We ran PET-OMat-S (machine-learned potential) on Pd2PtMn in P4/mmm and found that its atomic volume is 15.0 Å^3/atom.

When scandium monotelluride (ScTe) in P63/mmc (+0.75% equibiaxial strain in (10-10)) is calculated with DFT-PBEsol, the atomic volume is 24.4 Å^3/atom. Experimentally, unstrained ScTe (P63/mmc) has a volume of 24.71 Å³/atom (293 K, diffraction).

We ran HISS on Al6ZnMgEu2 in C222 (+3% equibiaxial strain in (100)) and found that its atomic volume is 23.0 Å^3/atom.

We ran DFT-PBEsol on Ga2In2PSb3 in P4mm (remark: doubtful: the cells may differ in a second way, such as a distortion that only some of them made, so their differences needn't come from the stated change) and found that its atomic volume is 24.8 Å^3/atom.

We ran B3PW91 on In2LaCsCl6 in R3 and found that its atomic volume is 40.1 Å^3/atom.

When FeCSi in C2/m is calculated with MACE-MPA-0 (machine-learned potential) (remark: not the ground state; doubtful: it relaxed to a cell whose proportions differ from the given one's by over 8%), the atomic volume is 9.3 Å^3/atom.

When ZnSbAs in P213 (at 1 gigapascals) is calculated with DFT-PBEsol, the atomic volume is 21.1 Å^3/atom.

We ran DFT-PBEsol on Co2Pu in Fd-3m (remark: doubtful) and found that its atomic volume is 13.7 Å^3/atom. In the lab, it shows a volume of 14.55 Å³/atom (diffraction).

We ran DFT (LDA) on AlTa3 in P4/mmm and found that its atomic volume is 16.7 Å^3/atom.

When SnSiO4 in Cmmm is calculated with rigid-ion Morse (force field), the atomic volume is 10.1 Å^3/atom.

We ran PET-MAD-S 1.6 (machine-learned potential) on Mg4ZnCdO6 in C2 (+1% uniaxial strain along [010]) and found that its atomic volume is 10.1 Å^3/atom.

We ran MACE-MPA-0+D3(BJ) (machine-learned potential) on C5H3Cl2HgI2As in C2/c and found that its atomic volume is 21.8 Å^3/atom.

We ran DFT-PBEsol on W2Si3C5 in Imm2 (ε_[010] = +1.5%, uniaxial) and found that its atomic volume is 11.5 Å^3/atom.

We ran DFT-PBEsol on neptunium triiodide (NpI3) in P63/m and found that its atomic volume is 35.8 Å^3/atom.

When BiSb3As4Te4 in Cm is calculated with vdW-DF2, the atomic volume is 36.2 Å^3/atom.

We ran DFT-PBEsol on VTi2Si3C6 in P3m1 (-2% uniaxial strain along [11-20]) and found that its atomic volume is 11.2 Å^3/atom.